[PBEsol] CaNiZn [Imma], using the CaNiAu cell parameters: electronic density of states near the Fermi level (within about 0.2 eV) = 0.670 states/eV per atom, direction-averaged Drude plasma frequency = 4.466 eV, orientation-averaged ρλ product = 11.88 10⁻¹⁶ Ω m²
[HSE06] Li₂SrPbSb₂ [P3̄m1]: calculated band gap = 0.94 eV
[PBEsol] Sr₂RuGaO₆ [Fm3̄m] (remark: not the ground state): Hill-averaged shear modulus GH = 92.09 GPa, polycrystalline Young's modulus (Hill) = 234.8 GPa, C11 = 293.3 GPa, C12 = 113.9 GPa, C44 = 93.73 GPa, maximum local spin moment = 1.556 μ_B
[PBEsol+SOC] MnV₂S₄ [P1̄] (remark: not the ground state): electronic density of states near the Fermi level (within about 0.4 eV) = 0.757 states/eV per atom, maximum local spin moment = 2.771 μ_B, magnitude of the largest atomic orbital magnetic moment = 0.028 μ_B
[PBEsol] CaAl2Ge2 [P-3m1], on the lattice of YAl2Ge2: electronic density of states near the Fermi level (within about 0.2 eV) = 0.183 states/eV per atom
[PBEsol on HSE06 bands + spin-orbit coupling] WZ AlAs: isotropic average of the electron mobility at T = 300 K = 228.0 cm²/Vs, basal-plane electron mobility at 300 K = 193.7 cm²/Vs, μe,∥c (300 K) = 296.6 cm²/Vs, p-type carrier mobility at 300 K (orientational average) = 244.2 cm²/Vs, basal-plane μp at 300 K = 300.7 cm²/Vs, 300 K hole mobility along the crystallographic c axis = 131.1 cm²/Vs [measured: AlAs (F-43m): hole mobility 105 cm²/(V s) (300 K), hole mobility 100 cm²/(V s) (approximate); AlAs (cubic, F-43m): electron mobility 180 cm²/(V s) (300 K); AlAs (phase not stated): electron mobility 294 cm²/(V s) (300 K, drift mobility, purest material)]
[PBEsol] KNaTl₂Br₄ [P2/m]: E_f = -1.31 eV per atom
[PBEsol] SrAu₂AgAl₂ [P3̄m1]: electronic density of states near the Fermi level (within about 0.2 eV) = 0.357 states/eV per atom, Hill-averaged shear modulus GH = 35.55 GPa, polycrystalline Young's modulus (Hill) = 92.12 GPa, C11 = 152.7 GPa, C12 = 66.62 GPa, C13 = 45.45 GPa
[r2SCAN] ZrTiV10 [C2/m]: mean atomic volume = 14.4 Å^3/atom
[HSE06] Mo₄Ir₃Pt [Fmm2] (remark: doubtful: it includes the strain energy of another functional's geometry): E_f = -0.36 eV per atom
[HSE06] RbNaAg₄Au₂S₄ [C2/m]: calculated band gap = 2.48 eV
[HSE06] HgZn₈ [I4/mmm]: lowest zone-centre optic mode frequency (negative when imaginary) = 49.05 cm-1
[HSE06] In₃Ga₂Al₂As₇ [I4̄m2]: calculated smallest valence-to-conduction band gap at the same k-point = 1.096 eV
[HSE06] Cu₄ZrS₄ [I4̄2m], biaxial ε∥ = +1.6%, (110) plane: calculated smallest valence-to-conduction band gap at the same k-point = 2.912 eV
[PBEsol] InAl₄P₃As₂ [Imm2], biaxial ε∥ = -2.4%, (001) plane: strain energy per atom = 9.319 meV per atom, mean biaxial stress (tension positive) = -2.864 GPa
[WC] YZn₂Ge [P4/mmm], (001) in-plane biaxial strain of +2.4%, no out-of-plane cell relaxation: electronic density of states near the Fermi level (within about 0.2 eV) = 0.321 states/eV per atom, ⟨vF⟩ = 8.523 10⁵ m/s
[LDA] chalcostibite CuSbS₂, uniaxial strain ∥ [100]: -1.5%: calculated band gap = 0.61 eV [measured: CuSbS2 (Pnma): optical gap 1.5 eV (surface oxidised to antimony oxide, optical measurements)]
[MACE-MPA-0 (machine-learned potential)] Bi₂In₂S₅O [P1]: bulk modulus B0 = 48 GPa
[GAM] Sn4GeTe5 [R-3m]: lowest zone-centre optic mode frequency (negative when imaginary) = -97.11 cm-1
[PBEsol] Hf₄PtCu [P4/mmm]: E_f = -0.44 eV per atom
[evGW@r2SCAN] ZnIn₂TiO₆ [R3]: calculated band gap = 4.53 eV
[PBEsol] Gd₃ScO [Pm3̄m] (remark: not the ground state): electronic density of states near the Fermi level (within about 0.2 eV) = 1.020 states/eV per atom, degree of spin polarisation around EF = -28.69 %, maximum local spin moment = 6.950 μ_B
[HSE06] TaPd₆Al [P4/mmm]: mean atomic volume = 14.8 Å^3/atom
[r2SCAN] Al₂NP [P3m1] (remark: without LO-TO splitting): ω_max(Γ) = 750 cm-1
[r2SCAN] Ga3AlP4 [Cm]: mean atomic volume = 20.5 Å^3/atom
[HSE06] white tin (Sn), biaxial ε∥ = -2%, (110) plane (remark: without LO-TO splitting): ω_max(Γ) = 132 cm-1 [measured: unstrained Sn (beta-Sn, body-centred tetragonal, I41/amd): highest zone-centre phonon 125.1 cm⁻¹ (300 K, Raman scattering)]
[rigid-ion Morse (force field)] Ca₃MgO₄ [Cmmm], uniaxial strain ∥ [001]: -0.8%: mean atomic volume = 12.6 Å^3/atom
[HSE06] HfNbInAl [P4mm]: E_f = -0.26 eV per atom
[PBEsol+D3(BJ)] CdMgSSe [P3m1]: E_f = -0.94 eV per atom
[r2SCAN-L] FeTaO₄ [F222] (remark: doubtful): hole effective mass (harmonic mean over directions) = 1.770 m_0
[B3LYP] NiCN₂ [P6̄m2], at 4 gigapascals: magnetization M = 0.00 μB/atom
[HSE06] monoclinic wolframite-type CuWO₄, biaxial ε∥ = +3%, (010) plane (remark: not the ground state; without LO-TO splitting): ω_max(Γ) = 959 cm-1 [measured: unstrained CuWO4 (P-1): highest zone-centre phonon 906 cm⁻¹ (single crystal, Raman scattering)]